First-principles data

At the r²SCAN level, rhombohedral Mn₃LaF₁₅ in R3m shows a net spin moment of 0.16 μ_B/atom. As measured, Mn0.5Cr0.5O2 (alloy, orthorhombically distorted rutile, CaCl2 type, Pnnm) has a saturation moment per atom of 0.107 μB. At the GGA-PBEsol level, CrMnO4 in P21/m shows a net spin moment of 0.83 μ_B/atom. According to GGA-PBE, orthorhombic FeMgF₄ in Cmmm has a net spin moment of 0.67 μ_B/atom. According to PBE+D3(BJ), trigonal SnVS₄ in P3m1 (-2.25% biaxial strain parallel to (0001), zero out-of-plane strain) has a net spin moment of 0.17 μ_B/atom. According to LDA+U, BaCuO2 in Pmma has a net spin moment of 0.24 μ_B/atom. At the r²SCAN level, PbFeO2 in P4/mmm shows a net spin moment of 0.97 μ_B/atom. At the rev-vdW-DF2 level, VMoSe3Te in P3m1 (on the lattice of WMoSe3Te) shows a net spin moment of 0.14 μ_B/atom. At the PBE+U level, orthorhombic TlMnRbF₆ in Imma shows a net spin moment of 0.00 μ_B/atom. According to LDA, orthorhombic CuCoNb in Imma has a net spin moment of 0.00 μ_B/atom. According to r²SCAN, orthorhombic CrFe₂Sr₅O₁₀ in Fmm2 has a net spin moment of 0.11 μ_B/atom. At the GGA-PBE level, orthorhombic MoNbV₂O₈ in Cmmm shows a net spin moment of 0.33 μ_B/atom. At the GGA-PBEsol level, LaNi5 in P6/mmm (on the lattice of LuNi5) shows a net spin moment of 0.19 μ_B/atom. At the PBE+D3(BJ) level, rhombohedral nickel bromide in R-3m (+1.6% isotropic strain within the (0001) plane) shows a net spin moment of 0.67 μ_B/atom. According to r²SCAN, MgEu in Pm-3m has a net spin moment of 3.62 μ_B/atom. At the r²SCAN level, RbNa2MnF5 in P4/mbm shows a net spin moment of 0.56 μ_B/atom. At the GGA-PBE level, Co2VSi in Fm-3m shows a net spin moment of 0.70 μ_B/atom. At the GGA-PBEsol level, monoclinic MoVNa₂O₄ in C2/m (+3% isotropic strain within the (010) plane) (remark: doubtful) shows a net spin moment of 0.10 μ_B/atom. According to GGA-PBEsol, HgCePd in P-62m (remark: doubtful) has a net spin moment of 0.14 μ_B/atom. At the WC level, hexagonal VMoSe₄ in P-6m2 shows a net spin moment of 0.15 μ_B/atom. At the r²SCAN level, rhombohedral VInNi₂O₆ in R3 shows a net spin moment of 0.00 μ_B/atom. According to PBE+U, monoclinic ordered GdAs₀.₅P₂.₅ in C2/m has a net spin moment of 1.79 μ_B/atom. In the lab, AlCuFe2 (F-43m) shows a saturation moment per atom of 0.825 μB (polycrystal, 5 K, SQUID magnetometry at 5 T). According to RPBE, orthorhombic AlCuFe₂ in Pmmm has a net spin moment of 1.13 μ_B/atom. According to GGA-PBEsol, Sr2TiMoO6 in I4/m has a net spin moment of 0.00 μ_B/atom. At the vdW-DF-cx level, tetragonal CoFeMn in I4mm (-1% strain applied along the [110] axis) (remark: doubtful) shows a net spin moment of 0.28 μ_B/atom.